Simulation summary

Compound	Space group	Case	Functional	Volume [A^3/atom]	experiment
cubic antiperovskite K3OI	-	-	LDA	27.2	volume = 29.49 Å³/atom (diffraction)
tetragonal CdNaSb	P4/nmm	-	LDA	25.4	-
trigonal ordered Mg0.25Zn0.75Se0.75Te0.25	P3m1	(11-20) biaxial strain, ε = +1%	r2SCAN	25.4	-
monoclinic BiSAt	P21/m	+3% [100] uniaxial strain	LDA	34.9	-